Computed values

In experiments on SF6 (C2/m) at ambient pressure, the volume is 12.64 Å³/atom (diffraction).
Task: estimate the DFT-LDA result for bcc sulfur hexafluoride (pressure: 8 GPa).
Answer: mean atomic volume 10.4 Å³/atom

Q: What does r2SCAN meta-GGA give for orthorhombic Nb5 Ti1 (Cmmm, No. 65) (pressure: 7.5 GPa)?
A: The mean atomic volume is 17.1 Å³/atom.

Q: What does DFT (PBEsol) give for TaMoC2 (R3m)?
A: The mean atomic volume is 10.6 Å³/atom.

Q: What does DFT (PBEsol) give for orthorhombic I5 K1 Na4 (Immm, No. 71)?
A: The mean atomic volume is 34.9 Å³/atom.

Q: What does SevenNet-0 (machine-learned potential) give for orthorhombic Ni2 W1 (Immm, No. 71) (biaxial ε∥ = -2%, (001) plane)?
A: The mean atomic volume is 12.3 Å³/atom.

When unstrained Ag3Sn (Pmmn) is measured, the volume is 18.49 Å³/atom (diffraction).
Task: estimate the DFT (PBEsol) result for orthorhombic Ag3Sn (biaxial ε∥ = +1%, (001) plane).
Answer: mean atomic volume 18.3 Å³/atom

Q: What does PET-MAD-S 1.6 (machine-learned potential) give for monoclinic Al1 K1 S1 Se1 (C2, No. 5)?
A: The mean atomic volume is 32.3 Å³/atom.

Task: estimate the DFT (PBEsol) result for tetragonal Fe8 Pd1 (I4/mmm, No. 139).
Answer: mean atomic volume 11.6 Å³/atom

When Ba1 Ca1 Ga4 O8 (Imm2) is measured, the volume is 14.01 Å³/atom (293 K, diffraction).
Task: estimate the r2SCAN meta-GGA result for orthorhombic Ba1 Ca1 Ga4 O8 (Imm2, No. 44).
Answer: mean atomic volume 13.9 Å³/atom

Task: estimate the HSE06 hybrid DFT result for tetragonal Ag8 Pd1 (I4/mmm, No. 139).
Answer: mean atomic volume 17.4 Å³/atom

Q: What does MACE-MPA-0 (machine-learned potential) give for tetragonal Si2 Ti1 V2 Zr1 (I4mm, No. 107)?
A: The mean atomic volume is 15.4 Å³/atom.

Task: estimate the HSE06 hybrid DFT result for trigonal Mg1 S3 Te1 Zn3 (P3m1, No. 156).
Answer: mean atomic volume 22.8 Å³/atom

Q: What does HSE06 hybrid DFT give for tetragonal Ru3 Ta1 Ti2 (P4/mmm, No. 123)?
A: The mean atomic volume is 14.7 Å³/atom.

Task: estimate the vdW-DF2 result for triclinic Sc2 Se1 Te3 Zn1 (P1, No. 1).
Answer: mean atomic volume 36.3 Å³/atom

Task: estimate the HSE06+D3(BJ) result for monoclinic N2 O2 S3 (C2/c, No. 15).
Answer: mean atomic volume 17.3 Å³/atom

Q: What does DFT (PBEsol) give for tetragonal Cd8 Se1 Te7 (P-4m2, No. 115)?
A: The mean atomic volume is 33.4 Å³/atom.

Task: estimate the DFT (PBEsol) result for cubic Mg4 Se3 Te1 (Pm-3m, No. 221).
Answer: mean atomic volume 21.7 Å³/atom

Q: What does r²SCAN-L give for monoclinic Ca2 Ga1 Ni2 (C2/m, No. 12)?
A: The mean atomic volume is 19.3 Å³/atom.

Task: estimate the PET-OMat-S (machine-learned potential) result for Ti4TaCo3 (P4/mmm) (+0.8% uniaxial strain along [110]).
Answer: mean atomic volume 14.3 Å³/atom

Task: estimate the r2SCAN meta-GGA result for rhombohedral Au1 Pt1 (R-3m, No. 166).
Answer: mean atomic volume 16.3 Å³/atom

Task: estimate the vdW-DF3-opt2 result for cubic Ag1 Zn4 Zr1 (F-43m, No. 216).
Answer: mean atomic volume 15.8 Å³/atom

Task: estimate the DFT-LDA result for rhombohedral C1 Ta2 Te2 (R-3m, No. 166).
Answer: mean atomic volume 19.2 Å³/atom

As measured, Ba1 Ge1 Zn1 (P63/mmc) has a volume of 27.68 Å³/atom (diffraction).
Q: What does r2SCAN meta-GGA give for hexagonal Ba1 Ge1 Zn1 (P63/mmc, No. 194)?
A: The mean atomic volume is 27.6 Å³/atom.

Q: What does DFT-LDA give for orthorhombic C1 Ge3 Pb1 Si3 (Pmm2, No. 25) (biaxial ε∥ = +3.6%, (100) plane)?
A: The mean atomic volume is 20.9 Å³/atom.